Computed values

## Ti3Mn3InP (Amm2)
PBEsol results
mean atomic volume: 13.5 Å³ per atom

## chalcopyrite MgSiN2 (I-42d), -0.8% uniaxial strain along [001]
PBEsol results
theoretical E$_{g}$ (direct): 3.561 eV
lab value: MgSiN2 (Pna21): smallest direct gap 6.35 eV (film, optical transmittance)

## orthorhombic zirconia (Pca2$_{1}$)
PBEsol results
mean atomic volume: 11.2 Å³ per atom
lab value: volume 11.28 Å³/atom (diffraction)

## monoclinic Al$_{3}$In$_{2}$CuO$_{8}$ (Cm)
BLYP results
net magnetic moment μ: 0.01 μ_B/atom

## monoclinic NiPd (C2/m)
PBEsol results
density of states within about 0.2 eV of the Fermi energy: 1.593 states/eV per atom
mean Fermi speed: 2.284 10⁵ m/s
spin polarisation near the Fermi level: -77.99 %
highest spin moment of any atom: 0.846 μB

## wurtzite silicon carbide
PBE results
theoretical E$_{g}$ (direct): 3.942 eV
lab value: SiC (3C, F-43m): smallest direct gap 6.0 eV (298 K)

## beta-pyrochlore Os$_{2}$RbO$_{6}$, (001) biaxial strain, ε = -0.75%
MACE-MPA-0 (machine-learned potential) results
mean atomic volume: 14.8 Å³ per atom
lab value: unstrained Os2RbO6 (Fd-3m): volume 14.37 Å³/atom (300 K, diffraction)

## PbSiCl6 (C2), -2.4% uniaxial strain along [100]
PBE+D3(BJ) results
theoretical E$_{g}$ (direct): 3.555 eV

## ZrVSe2Te2, sheet
PBEsol results
remark: doubtful
density of states within about 0.2 eV of the Fermi energy: 0.561 states/eV per atom

## monoclinic Au$_{3}$RbS$_{2}$ (C2/m)
r2SCAN results
effective mass of electrons: 0.37 mₑ

## PdNb2S3Se3, sheet, +1.2% biaxial strain in its plane
r2SCAN results
remark: doubtful
WF: 5.52 eV

## rhombohedral Li$_{2}$SbAsO$_{6}$ (R$\bar{3}$), R$\bar{3}$ atomic arrangement with 0% mixed pairs
HSE06 results
theoretical band-gap energy: 4.89 eV